Simulation summary

formula & symmetry & case & functional & remark & calculated band gap [eV] & lab value \\
\hline
ZnIr2Sn2 & P-3m1 & (11-20) surface, 8.7 Å film & hybrid DFT (HSE06) & - & 0.00 & - \\
Ge1 Hf1 Nb2 & - & (001)-oriented slab, ~8 Å thick, indexed on the ordered crystal's axes & hybrid DFT (HSE06) & - & 0.00 & - \\
C1 Ca1 N1 Ni1(100) surface & P4/nmm & d_slab = 10.3 Å & hybrid DFT (HSE06) & - & 0.00 & - \\
Cr1 Ge1 Zr1(10-10) surface & P-62m & d_slab = 11.7 Å & hybrid DFT (HSE06) & - & 0.00 & - \\
In1 Rh5 Sc4(101) surface & P4/mmm & d_slab = 12.6 Å & hybrid DFT (HSE06) & - & 0.00 & - \\
Au1 Cu1 Rb2 Te2(100) surface & C2/m & d_slab = 8.0 Å & hybrid DFT (HSE06) & - & 2.33 & - \\
Ag2 Ba1 Sn2(100) surface & I4/mmm & d_slab = 7.2 Å & MS-B86bl & - & 0.00 & - \\
palladium(IV) fluoride (PdF4) & Cmce & ultrathin sheet, 3-layer slab & HISS & doubtful & 1.80 & - \\
As1 Ga1 In4 P4(100) surface & Imm2 & d_slab = 6.2 Å & DFT (LDA) & - & 0.34 & - \\
ordered W0.75Mo0.25 & I4/mmm & - & HSE12s & - & 0.00 & - \\
Cd1 In1 S1 Sb1(11-20) surface & R3m & d_slab = 8.8 Å & DFT (r2SCAN) & - & 1.52 & - \\
Li2ZrO3 & Cmmm & (100) surface, 6.3 Å film & hybrid DFT (HSE06) & - & 3.36 & bulk Li2ZrO3 (C2/c): smallest direct gap = 5.5 eV (powder, UV-vis diffuse reflectance) \\
Mg1 Rh1 Zr1 & Pnma & - & DFT (LDA) & - & 0.00 & - \\
Mg2La8In & C2/m & (001) surface, 22.8 Å film & SOGGA & - & 0.00 & - \\
LaPt2SnP & P4/nmm & (110) surface, 4.5 Å film & hybrid DFT (HSE06) & - & 0.00 & - \\
Ca6Pt5Ag & - & (010) film, about 7 Å thick ({110} on the underlying cubic axes), with Sr for the outermost Ca & DFT (r2SCAN) & - & 0.00 & - \\